Ta3NbO10 (space group Cm), N substituting for O (site 8 of 8), 10% N; GW (G0W0 from r2SCAN); computed maximum bandgap in the neighbourhood of the Fermi energy: 2.314 eV; computed energy gap between occupied and unoccupied states: 2.314 eV
SiO2 (space group I-42d), Ga_Si center, 1 in 16; rev-vdW-DF2; computed maximum bandgap in the neighbourhood of the Fermi energy: 5.406 eV; computed energy gap between occupied and unoccupied states: 0.000 eV [measured: undoped SiO2 (amorphous, fused silica): band gap = 8.7 eV]
ZnTe, Hf_Zn center, 25% Hf; DD-r2SCANH (remark: doubtful: the k-mesh, or the interpolation on it, may be too coarse); computed maximum bandgap in the neighbourhood of the Fermi energy: 1.960 eV; total magnetic moment per cell: 0.250 μB; largest on-site spin moment: 0.025 μB [measured: undoped ZnTe (zinc blende, F-43m): band gap = 2.25 eV]
wurtzite-derived ZnSiN2, Cu_Zn center, 1 in 8; HSE06; computed maximum bandgap in the neighbourhood of the Fermi energy: 2.481 eV; computed energy gap between occupied and unoccupied states: 2.002 eV; total magnetic moment per cell: 1 μB; largest on-site spin moment: 0.685 μB
ordered Cd0.25Hg0.25Zn0.5Te (space group P-4m2), Se_Te center (next to 2 Hg and 2 Zn), 12.5% Se; HSE06; computed maximum bandgap in the neighbourhood of the Fermi energy: 1.220 eV; computed energy gap between occupied and unoccupied states: 1.220 eV
ZnN2H4Te (space group P21); LDA; computed maximum bandgap in the neighbourhood of the Fermi energy: 1.950 eV; computed energy gap between occupied and unoccupied states: 1.950 eV
Tl2SeBr6 (space group I4/m), neutral Vac_Tl center, 36-atom cell; HSE06; computed maximum bandgap in the neighbourhood of the Fermi energy: 2.389 eV; computed energy gap between occupied and unoccupied states: 0.000 eV
HfSn2GeO8 (space group Cm); DD-r2SCANH+SOC; computed maximum bandgap in the neighbourhood of the Fermi energy: 5.784 eV; computed energy gap between occupied and unoccupied states: 5.784 eV
ordered PbS0.5Se0.25Te0.25 (space group C2); DD-RSH-CAM; computed maximum bandgap in the neighbourhood of the Fermi energy: 0.751 eV; computed energy gap between occupied and unoccupied states: 0.751 eV
beta-Li3TaO4 (space group C2/c), Nb substituting for Ta, 1 in 4; HSE06; computed maximum bandgap in the neighbourhood of the Fermi energy: 5.862 eV; computed energy gap between occupied and unoccupied states: 5.862 eV [measured: undoped Li3TaO4 (C2/c): smallest direct gap = 4.85 eV (diffuse reflectance)]
wurtzite-kesterite Ag2ZnSiS4, O_S center (site 2 of 4), 1 in 16; SOGGA; computed maximum bandgap in the neighbourhood of the Fermi energy: 1.574 eV; computed energy gap between occupied and unoccupied states: 1.574 eV [measured: undoped Ag2ZnSiS4 (monoclinic, Pc): band gap = 3.28 eV (direct)]
BeCN2 (space group I-4m2); HSE06; computed maximum bandgap in the neighbourhood of the Fermi energy: 5.008 eV; computed energy gap between occupied and unoccupied states: 5.008 eV